Rh₂CuSe₄ (#141) by PBEsol → lattice constant a 7.231 Å, length of lattice vector c 10.23 Å
ordered W₀.₅Mo₀.₅SeTe (#156), point defect As_Te (next to 3 W), substitution level 1/8 by rev-vdW-DF2 → lattice constant a 3.411 Å, length of lattice vector c 13.39 Å, mean dopant-site bond length (CN = 3) 2.577 Å, relative change in volume per atom -1.884 %
ordered In₀.₂₅Ga₀.₇₅Te₀.₁₂₅Se₀.₈₇₅ (#156), point defect Sn_Ga (site 2 of 6), 16.7% Sn substitution by PBE+D3(BJ) → lattice constant a 3.874 Å, length of lattice vector c 32.84 Å, mean dopant-site bond length (CN = 4) 2.847 Å, relative change in volume per atom 1.275 %
ordered Sn₀.₈Ge₀.₂Se₀.₂Te₀.₈ (#160) by PBEsol → lattice constant a 4.338 Å, length of lattice vector c 53.66 Å
ordered Sn₀.₅Ge₀.₅ (#164), point defect P_Ge (next to 1 Ge and 3 Sn), 25% P substitution by r2SCAN → lattice constant a 4.388 Å, length of lattice vector c 13.64 Å, mean dopant-site bond length (CN = 4) 2.542 Å, relative change in volume per atom -1.163 %
Nb₂ZrCaO₈ (#5) by PBE → lattice constant a 6.999 Å, lattice constant b 10.94 Å, length of lattice vector c 5.057 Å, crystallographic density Dx 5.125 g/cc, mean nearest-neighbour (NN) spacing 1.952 Å, mean Ca–neighbor distance (8 nearest neighbors) 2.402 Å
ordered Sn₀.₂₅Si₁.₂₅Ge₀.₅C (#156), point defect Ga_Si (site 4 of 5), substitution level 1/15 by PBEsol → lattice constant a 3.360 Å, length of lattice vector c 17.47 Å, mean dopant-site bond length (CN = 4) 2.128 Å, relative change in volume per atom 0.546 %
Be₂Cd₃S₅ (#8), point defect Se_S (site 5 of 5), substitution level 1/15 by PBE → lattice constant a 6.722 Å, lattice constant b 3.881 Å, length of lattice vector c 16.53 Å, mean dopant-site bond length (CN = 4) 2.608 Å, relative change in volume per atom 1.025 %
CrB-type calcium monosilicide (#63) by PBEsol → lattice constant a 4.479 Å, lattice constant b 10.68 Å, length of lattice vector c 3.869 Å, crystallographic density Dx 2.447 g/cc, mean nearest-neighbour (NN) spacing 2.744 Å, min. internuclear distance 2.434 Å; vs measured: a = 4.59, b = 10.795, c = 3.91 Å (diffraction, on the paper's own axes), density 2.32 g/cm³ (orthorhombic)
Ca2N (R-3m), C substituting for N, 25% C by PBEsol → lattice constant a 3.627 Å, mean dopant-site bond length (CN = 6) 2.453 Å, relative change in volume per atom 4.894 %
Pb₇S₆Se (#166), point defect Br_S (site 2 of 3), 5.56% Br substitution by r2SCAN → lattice constant a 4.263 Å, length of lattice vector c 72.97 Å, mean dopant-site bond length (CN = 6) 3.212 Å, relative change in volume per atom 1.298 %
2H-zinc(II) selenide by PBEsol → lattice constant a 3.976 Å, length of lattice vector c 6.533 Å, crystallographic density Dx 5.359 g/cc, mean nearest-neighbour (NN) spacing 2.439 Å, min. internuclear distance 2.439 Å; vs measured: a = 4.003, c = 6.54 Å (wurtzite), density 5.266 g/cm³ (wurtzite)
ordered Si₀.₅Sn₀.₂₅Ge₀.₂₅ (#25), point defect Sb_Si (next to 4 Sn), substitution level 1/12 by r2SCAN → lattice constant a 4.108 Å, lattice constant b 12.62 Å, length of lattice vector c 5.725 Å, mean dopant-site bond length (CN = 4) 2.803 Å, relative change in volume per atom 2.464 %
scandium trifluoride (#221), point defect In_Sc, substitution level 1/8 by PBE → lattice constant a 4.077 Å, mean dopant-site bond length (CN = 6) 2.073 Å, relative change in volume per atom 1.105 %
VWS₄ (#187), point defect As_S (next to 3 V), 25% As substitution by PBE+D3(BJ) → lattice constant a 3.089 Å, length of lattice vector c 12.49 Å, mean dopant-site bond length (CN = 3) 2.650 Å, relative change in volume per atom 1.655 %
Ti₂HfGeO₈ (#35) by PBEsol → lattice constant a 6.483 Å, lattice constant b 6.547 Å, length of lattice vector c 6.011 Å